{"formula": "TlSrO2", "sg": "Cmmm", "xc": "r²SCAN", "V/N [Å³ per atom]": 16.8}
{"formula": "potassium ytterbium diselenide", "sg": "R-3m, no. 166", "expt.": "volume 27.68 Å³/atom (293 K, diffraction)", "xc": "r2SCAN+rVV10", "V/N [Å³ per atom]": 28.1}
{"formula": "LiAgIn2Te4", "sg": "I-4, no. 82", "xc": "HSE06+D3", "V/N [Å³ per atom]": 31.5}
{"formula": "La7ErNb24O72", "sg": "P1", "xc": "r²SCAN", "V/N [Å³ per atom]": 13.9}
{"formula": "YAu3Ga2", "sg": "Imma", "xc": "r²SCAN", "V/N [Å³ per atom]": 19.2}
{"formula": "full-Heusler Fe2TaAl", "sg": "Fm-3m", "xc": "r²SCAN", "V/N [Å³ per atom]": 12.6}
{"formula": "AgScO2", "sg": "R-3m, no. 166", "xc": "r²SCAN", "V/N [Å³ per atom]": 12.5}
{"formula": "cubic Laves phase SrPd2", "sg": "Fd-3m, no. 227", "expt.": "volume 19.77 Å³/atom (diffraction)", "xc": "r²SCAN", "V/N [Å³ per atom]": 20.2}
{"formula": "CdIn4Sb4Te", "sg": "P1, no. 1", "xc": "r2SCAN+rVV10", "V/N [Å³ per atom]": 34.8}
{"formula": "Bi3SbTe6", "sg": "R3m, no. 160", "xc": "r²SCAN", "V/N [Å³ per atom]": 35.9}
{"formula": "KMgBO3", "sg": "P213, no. 198", "expt.": "volume 13.30 Å³/atom (295 K, diffraction)", "xc": "r²SCAN", "V/N [Å³ per atom]": 13.2}
{"formula": "TaMoBC", "sg": "Cmcm", "xc": "r²SCAN", "V/N [Å³ per atom]": 10.7}